Computed values

V₃Ru₂Fe₂ (space group R-3m) by SevenNet-0 (machine-learned potential) => polycrystalline shear modulus in the Voigt-Reuss-Hill approximation 41.90 GPa, Hill Young's modulus E_H 118.1 GPa, C11 305.5 GPa, C12 181.8 GPa, C13 170.2 GPa, C33 293.2 GPa
Sn2S3Te (space group Pm) by MS-PBEl => density of states within about 0.4 eV of the Fermi energy 0.165 states/eV per atom
MgHfBi (space group I4/mmm), Cd substitutional on Mg (CdMg), x_Cd = 25% by DFT-HSE06 => density of states within about 0.4 eV of the Fermi energy 0.357 states/eV per atom
TaNi₆Cu₅(001) slab (space group P2/m), 18.4 Å slab by r2SCAN+rVV10 => surface energy σ 2.17 J m⁻²
B2 FeAl, Cd substitutional on Al (CdAl), 1 out of 16 by optB86b-vdW => density of states within about 0.4 eV of the Fermi energy 1.175 states/eV per atom, spin polarisation in the vicinity of the Fermi level -51.65 %, total magnetic moment per cell 11.16 μB, maximum site-projected spin moment 1.246 μB
TiNbZnSn (space group Pmmm), neutral Sn antisite on the Ti site (SnTi), pure-element reservoirs, 32-atom supercell by BEEF-vdW (remark: doubtful: it includes the strain energy of another functional's geometry) => E_f 1.77 eV
RhAuIn₄ (space group P4/mmm) by DFT-HSE06 => density of states within about 0.2 eV of the Fermi energy 0.378 states/eV per atom
La₃Cu₂Al₃ (space group P2₁/m), Zn substitutional on Al (ZnAl) (9-fold site), 1 out of 12 by SOGGA (remark: doubtful: it includes the strain energy of another functional's geometry) => substitutional energy 0.20 eV
ZrPd₆Au₂(100) slab (space group C2/m), 12.6 Å slab by DFT-PBEsol => density of states within about 0.2 eV of the Fermi energy 0.599 states/eV per atom
Ti₂RuFe₂IrZnGa (space group I2₁2₁2₁) by MACE-MPA-0 (machine-learned potential) => polycrystalline shear modulus in the Voigt-Reuss-Hill approximation 85.34 GPa, Hill Young's modulus E_H 221.8 GPa, largest normal-mode wavenumber at the simulation cell's Brillouin-zone center 241.2 cm^-1, ΔE_mix vs. P-4m2 Ti₂RuFe₂IrGa₂ and P-4m2 Ti₂RuFe₂IrZn₂ -1.055 meV per atom, ν_VRH 0.300, longitudinal sound velocity v_l (polycrystalline) 5.541 km s⁻¹
Ta2CoIrGe2 (space group Cmm2) by DFT-HSE06 (remark: doubtful: it includes the strain energy of another functional's geometry) => ΔE_mix vs. P-43m TaCoGe and P-43m TaIrGe 18.55 meV per atom
K₃Ni₂F₇ (space group I4/mmm) by DFT-PBEsol (remark: not the ground state) => maximum site-projected spin moment 1.697 μB
TiTa₅W₆(001) slab (space group Immm), 20.3 Å slab by DFT-r2SCAN => average nearest-neighbour interatomic distance 2.755 Å, distance between the top and bottom atomic planes of the slab 18.11 Å, minimum atomic pair distance r_min 2.705 Å
Fe₂B (space group I4/mcm) by DFT-HSE06 => density of states within about 0.4 eV of the Fermi energy 0.308 states/eV per atom, spin polarisation in the vicinity of the Fermi level -23.33 %, maximum site-projected spin moment 2.951 μB; vs measured: ordered moment 1.9 μB (tetragonal CuAl2-type, for Fe)
IrP₂(010) slab (space group P2₁/c), 11.6 Å slab by HISS => ionisation energy 5.63 eV
HfZrIn₂N₄ (space group Imma) by DFT-r2SCAN => mean atomic volume 12.3 Å³/atom
HfSn₂GeO₈ (space group Cm), neutral Hf self-interstitial (Hfᵢ), pure-element reservoirs, 36-atom supercell by DFT-PBEsol => E_f -4.35 eV
Hf₃TiS₄Se₄ (space group Pm) by r2SCAN+rVV10 => orientationally averaged effective hole mass (harmonic average) 0.283 m0
Bi₃SbS₂Te₄ (space group Pm), nanosheet, 1-layer slab by r2SCAN+D3(BJ) (remark: doubtful) => ionisation energy 5.28 eV
Zr₂Rh₂Au(100) slab (space group P4/mbm), 7.3 Å slab by HISS (remark: doubtful: the cells may differ in a second way, such as a distortion that only some of them made, so their differences needn't come from the stated change) => work function φ 3.85 eV
Sc₂TiRu₃Si₃ (space group Amm2) by MACE-MPA-0 (machine-learned potential) => B_0 159 GPa
TaWMo₂, film, in (010) orientation,, film thickness ~9 Å, plane indexed on the ordered lattice by DFT-PBEsol => density of states within about 0.2 eV of the Fermi energy 0.716 states/eV per atom
Ga6N5P (space group R3) by DFT-PBEsol => strong optical absorption onset E_onset at 10 μm⁻¹ 3.251 eV, reflectance at 589 nm 22.80 %, refractive index n (λ = 589 nm) 2.816, extinction coefficient k at 589 nm 0.168, refractive index n (λ = 193 nm) 2.658, extinction coefficient k at 193 nm 1.720
Sc4SnBiN2 (space group P-6m2), P substituting for N, 1 in 8 by DFT-HSE06 => substitutional energy 1.23 eV
ZrTaC₂(100) slab (space group P4/nmm), 8.0 Å slab by DFT-r2SCAN => average nearest-neighbour interatomic distance 2.171 Å, distance between the top and bottom atomic planes of the slab 6.536 Å, minimum atomic pair distance r_min 2.077 Å
Cs₂NiCl₅(100) slab (space group I4mm), 18.0 Å slab by DFT-PBEsol => CBM depth below vacuum 5.62 eV
TiSi₂ (space group P3₂12), Mo substitutional on Si (MoSi), 1 out of 18 by DFT-HSE06 => density of states within about 0.4 eV of the Fermi energy 0.358 states/eV per atom
ScCu2O4 (space group I41/a), neutral He interstitial, 28-atom cell, from the pure elements by DFT-r2SCAN => E_f 2.69 eV
LiNi₂IO₆ (space group R3), neutral Li-site vacancy (VLi), simulation box of 40 atoms by r2SCANh => theoretical largest energy gap near the Fermi level 2.315 eV, theoretical HOMO-LUMO gap 0.000 eV, total magnetic moment per cell 1 μB, maximum site-projected spin moment 1.713 μB
Fe3Pt2Pd (space group P2/m), (001) surface, 6.5 Å film by PBEsol+SOC => surface energy σ 2.02 J m⁻²
InAl₄As₄Sb (space group R3m), neutral Cu interstitial (Cuᵢ), simulation box of 40 atoms by DFT-HSE06 => theoretical largest energy gap near the Fermi level 0.389 eV, theoretical HOMO-LUMO gap 0.000 eV
Hf2FeSi2 (space group C2/m) by DFT-r2SCAN => unit-cell edge length a 9.714 Å, lattice parameter b 3.880 Å, cell length c 9.333 Å